DFT results

Compound, Space group, Case, Theory, Modulus of rigidity [GPa], E [GPa], observed
TiCoGeH, P4/nmm, -, DFT (r2SCAN), 87, 223, -
triclinic Ni9As, P-1, -, DFT-PBE, 66, 176, -
trigonal Li3GdSb2, P-3m1, -, DFT (r2SCAN), 35.7, 85, -
rhombohedral LiLa2AsO6, R-3, -, DFT (r2SCAN), 67, 171, -
rhombohedral Tl4BaTe3, R-3m, -, r²SCAN+rVV10, 13, 33, -
tetragonal LaRu4AlGe3, I4mm, -, DFT (r2SCAN), 77.1, 199, -
TaCoSi, Pnma, -, DFT (r2SCAN), 150.4, 377, -
orthorhombic BaPa2VN5, Immm, -, DFT (r2SCAN), 100, 255, -
cubic ZnIr2Se4, Fd-3m, -, DFT (r2SCAN), 45, 117, -
rhombohedral Mg5TeO6(TeO3)2, R3, -, r²SCAN+rVV10, 38, 94, -
cubic SrPt, Pm-3m, -, DFT (r2SCAN), 27, 71, -
hexagonal CsZr2AsTe2, P6_3/mmc, spin-unpolarized, DFT (r2SCAN), 29, 74, -
orthorhombic PrFe2B6, Immm, -, DFT-PBE, 166, 403, -
L10 VPt, -, -, DFT-PBE, 142.3, 357, -
LaNi2Sn2, P21/m, no spin, DFT (r2SCAN), 29, 81, -
cryolite-type Na3YCl6, P21/c, -, DFT-PBE, 8.7, 22, -
hexagonal Au2Sn2Bi, P6_3/mmc, -, DFT (r2SCAN), 17, 48, -
wurtzite InP, P6_3mc, -, r²SCAN+rVV10, 33, 86, "InP (F-43m): shear modulus 34.3 GPa (isotropic average of measured elastic constants); InP (zincblende, F-43m): Young's modulus 93.8 GPa (isotropic polycrystal average)"
cubic K2TlBi, Fm-3m, -, r²SCAN+rVV10, 12, 30, -
ScVO4, P2/c, -, DFT (r2SCAN), 43, 119, -
NaCl-type GdSb, -, -, DFT (r2SCAN), 38, 95, -
tetragonal Pd3Ga, I4/mcm, -, DFT-PBE, 37.8, 105, -
A-site-ordered BaNdMn2O6, -, -, DFT (r2SCAN), 109, 274, -
hexagonal Sc2Ni3Si, P6_3/mmc, -, DFT (r2SCAN), 84, 214, -
rhombohedral MgCu2Be3, R3m, -, DFT (r2SCAN), 97, 229, -
CuInGeSe4, I-4, -, r²SCAN+rVV10, 20, 52, -
tetragonal La2TmMg, P4/mmm, -, DFT-PBE, 18, 45, -
hexagonal LiBeN, P6_3mc, -, r²SCAN+rVV10, 90.6, 217, -
tetragonal ThCoSi, I4_1md, -, DFT (r2SCAN), 28, 78, -
monoclinic TbNi2Sn2, P2_1/m, -, DFT-PBE, 23.8, 66, -
Hf2GeO6, C2/c, -, DFT (r2SCAN), 77.2, 207, -
monoclinic N2O4, P2_1/c, -, r²SCAN+rVV10, 7, 18, -